* rhombohedral Si5P6O25 (R-3): PET-OMat-S (machine-learned potential) volume 12.4 Å³ per atom
* SrBaHf2O6 (P4/mmm): GGA-PBEsol volume 14.0 Å³ per atom
* rhombohedral Mg4MnO6 (magnesium manganese oxide) (R-3c): PBE+U volume 10.4 Å³ per atom
* orthorhombic ScPb2TaO6 (scandium lead tantalum oxide) (Amm2), -1% biaxial strain in the (001) plane: GGA-PBE volume 14.0 Å³ per atom
* monoclinic SiGe (Cm), +1.5% uniaxial strain along [100]: LDA volume 21.1 Å³ per atom
* GeO2 (Cc): PET-MAD-S 1.6 (machine-learned potential) volume 16.1 Å³ per atom [measured: GeO2 (P42/mnm): volume = 9.26 Å³/atom (diffraction)]
* γ-Si3N4 (Fd-3m), at 1.5 GPa: GGA-PBEsol volume 8.3 Å³ per atom [measured: Si3N4 (P63/m) at ambient pressure: volume = 10.40 Å³/atom (295 K, diffraction)]
* trigonal SnSi7 (tin silicide) (P3m1): r²SCAN volume 21.7 Å³ per atom
* Ca4Au2PbBi (R-3m): GGA-PBE volume 27.5 Å³ per atom
* MgBe2As2 (P-3m1): GGA-PBEsol volume 15.7 Å³ per atom
* CuAu-ordered Ga2SbAs (P-4m2), +1.6% biaxial strain in the (110) plane: SCAN volume 26.2 Å³ per atom
* cubic TlBr (Pm-3m): GGA-PBE volume 33.3 Å³ per atom [measured: volume = 31.52 Å³/atom (diffraction)]